Calculated properties

Q: What does first-order quasi-harmonic phonons in HSE06 (with r2SCAN's k-mesh correction) give for CaPt2AuB [P4mm, no. 99]?
A: The volume at 300 K with vibrations by HSE06 is 16.36 Å³ per atom and the share of the positive part of the expansion at 300 K that modes with a negative Grüneisen parameter cancel, by HSE06 is 0.00 %.

Q: What does first-order quasi-harmonic phonons in HSE06 (with r2SCAN's k-mesh correction) give for Mg4P6N12Te [P63mc]?
A: The volume at 300 K with vibrations by HSE06 is 14.23 Å³ per atom, the thermal expansion along a at 300 K by HSE06 is 2.0 10⁻⁶/K, the thermal expansion along b at 300 K by HSE06 is 2.0 10⁻⁶/K, the thermal expansion along c at 300 K by HSE06 is 0.5 10⁻⁶/K, the share of the positive part of the expansion at 300 K that modes with a negative Grüneisen parameter cancel, by HSE06 is 37 % and the highest thermal expansion in any direction at 300 K by HSE06 is 2.0 10⁻⁶/K.

Task: estimate the first-order quasi-harmonic phonons in HSE06 (with r2SCAN's k-mesh correction) result for ZrSiO4 [I41/amd].
Answer: volume at 300 K with vibrations by HSE06 10.96 Å³ per atom and share of the positive part of the expansion at 300 K that modes with a negative Grüneisen parameter cancel, by HSE06 14 %
When it is measured, the volume is 10.97 Å³/atom (diffraction).

Task: estimate the first-order quasi-harmonic phonons in HSE06 (with r2SCAN's k-mesh correction) result for Mg4B6O12S [I-43m, no. 217].
Answer: volume at 300 K with vibrations by HSE06 9.93 Å³ per atom and share of the positive part of the expansion at 300 K that modes with a negative Grüneisen parameter cancel, by HSE06 20 %